Calculations on rhombohedral LaScSb2 [R-3m] with HSE06 yield a calculated E_g of 0.00 eV.
With r²SCAN+U+rVV10, we obtain for hexagonal K5V3Br12 [P-62m] a calculated E_g of 0.00 eV.
Calculations on monoclinic Ca9Fe2N8 [C2/m] with HSE06 yield a calculated E_g of 0.29 eV.
Calculations on marcasite LiO2 [Pnnm] with HSE06 yield a calculated E_g of 2.25 eV.
With r²SCAN+rVV10, we obtain for monoclinic K3ErBi2Te6 [C2/m] (remark: 4f levels left out) a calculated E_g of 2.03 eV.
Calculations on monoclinic AuV3O9 [C2/c] with r²SCAN yield a calculated E_g of 1.78 eV.
Calculations on cubic CeNi4PdH7 [F-43m] with HSE06 yield a calculated E_g of 0.00 eV.
With HSE06, we obtain for triclinic LiC5H3O4N2·H2O [P1] a calculated E_g of 4.12 eV.
With HSE06, we obtain for monoclinic Rb3AlCl6 [P21/c] a calculated E_g of 6.21 eV.
With HSE06, we obtain for BaB4S7 [Pmn21] a calculated E_g of 3.78 eV.
Calculations on orthorhombic Tb2TeS2 [Immm] with HSE06 (remark: 4f levels left out) yield a calculated E_g of 2.49 eV.
Calculations on trigonal PdSeS [P3m1] with r²SCAN+rVV10 yield a calculated E_g of 0.00 eV. As measured, PdSeS (alloy, Pbca) has a band gap of 0.65 eV.
Calculations on monoclinic ScInF4 [C2/c] with r²SCAN yield a calculated E_g of 2.98 eV.
Calculations on KCu5V3O13 [P-1] with HSE06 yield a calculated E_g of 3.27 eV.
Calculations on MgHfCo2 [P4/mmm] with r²SCAN yield a calculated E_g of 0.00 eV.
With HSE06, we obtain for La3RhPt2Sn3 [P-62m] a calculated E_g of 0.00 eV.
Calculations on trigonal LaNb7O19 [P321] with GW (G₀W₀@r²SCAN) yield a calculated E_g of 3.68 eV.
With HSE06, we obtain for tetragonal RbCaBi [P4/nmm] a calculated E_g of 1.49 eV.
Calculations on monoclinic Li3UPu2S6 [C2/m] with HSE06 yield a calculated E_g of 0.46 eV.
With r²SCAN, we obtain for monoclinic Ti3Ni2Pd2Sb4 [Pm] a calculated E_g of 0.00 eV.
Calculations on monoclinic LiIn2S3I [Cm] with HSE06 yield a calculated E_g of 2.28 eV.
With HSE06, we obtain for delafossite-type NdCuO2 (remark: 4f levels left out) a calculated E_g of 3.78 eV. In the lab, NdCuO2 (R-3m) shows an optical gap of 3.14 eV (powder).
Calculations on Sm(SO4)(OH) [P21/c] with HSE06 (remark: 4f levels left out) yield a calculated E_g of 7.52 eV.
Calculations on LaYbO3 perovskite with r²SCAN yield a calculated E_g of 0.71 eV.
Calculations on monoclinic Zr5TaRh6 [C2/m] with r²SCAN yield a calculated E_g of 0.00 eV.
Calculations on tetragonal Ca2Eu2BiAsO [I4mm] with HSE06 yield a calculated E_g of 0.63 eV.
Calculations on monoclinic Mn5SnBr12 [C2/m] with r²SCAN+U+rVV10 yield a calculated E_g of 2.96 eV.
With HSE06, we obtain for monoclinic Rb3SiTe3 [C2/m] a calculated E_g of 2.57 eV.
With HSE06, we obtain for orthorhombic Sc4NiGe3 [Pmm2] a calculated E_g of 0.00 eV.
With HSE06, we obtain for monoclinic SrAg2AuBr8 [P2/m] a calculated E_g of 0.00 eV.
Calculations on monoclinic Mn5V4O12 [C2/c] with HSE06 yield a calculated E_g of 1.95 eV.
With HSE06, we obtain for rhombohedral Rb3AuSe2 [R-3c] a calculated E_g of 2.98 eV.